{"formula": "GaBAsSb", "sg": "Pmm2", "xc": "r2SCAN", "atomic volume [Å³/atom]": 20.5}
{"formula": "Sc-Rh-Zn-Cd compound ScRhZn3Cd", "sg": "R3m", "xc": "PBEsol", "atomic volume [Å³/atom]": 15.3}
{"formula": "beta-tungsten trioxide", "sg": "Pbcn", "case": "+1% uniaxial strain along [100]", "experiment": "unstrained WO3 (P21/c): volume = 13.22 Å³/atom (diffraction)", "xc": "HSE06", "atomic volume [Å³/atom]": 13.7}
{"formula": "Hf-Zn compound Hf3Zn", "sg": "P4/mmm", "xc": "PBEsol", "atomic volume [Å³/atom]": 19.6}